DFT results

La$_3$In$_4$Ge (No. 140), (310) surface plane; r2SCAN+rVV10; work function φ 3.55 eV
LaGaTe2 (Pmc21), (010) surface; DFT (r2SCAN); work function φ 4.25 eV
gamma-SrRh$_2$As$_2$, (001) surface plane; DFT (r2SCAN); work function φ 1.61 eV
Hf3BN2 (Cmcm), (010) surface; DFT (r2SCAN); work function φ 1.83 eV
Zr2O (Pbcn), (021) surface; DFT (r2SCAN); work function φ 3.58 eV
ZrTaN (P4/nmm), (210) surface; r2SCAN+rVV10; work function φ 3.47 eV
Sr$_3$FeN$_3$ (No. 176), (10$\bar{1}$2) surface plane; DFT (r2SCAN); work function φ 2.22 eV
Ru$_2$B$_3$ (No. 194), (11$\bar{2}$8) surface plane; DFT-LDA; work function φ 4.88 eV
TaSe$_3$ (tantalum triselenide) (No. 11), (10$\bar{2}$) surface plane; r2SCAN+D4; work function φ 5.31 eV
Y$_2$Zn$_2$Te (No. 187), (0001) surface plane; DFT (r2SCAN); work function φ 4.35 eV
YNi$_2$Si (No. 62), (201) surface plane, spin polarisation off; DFT (PBEsol); work function φ 3.79 eV
TaNiP$_2$ (No. 62), (011) surface plane, spin polarisation off; DFT (r2SCAN); work function φ 5.29 eV
Al$_5$Ge (No. 65), (131) surface plane; DFT (r2SCAN); work function φ 4.17 eV
CoPt$_4$ (No. 139), (105) surface plane; DFT (r2SCAN); work function φ 5.47 eV
IrTe2 (P-3m1), (0001) surface; r2SCAN+D4; work function φ 5.10 eV; vs observed: IrTe2 (P-3m1): work function 5.3 eV (single crystal, (001) face, 298 K, photoemission secondary-electron edge)
CaPtZn2 (Pnma), (011) surface; DFT (r2SCAN); work function φ 2.71 eV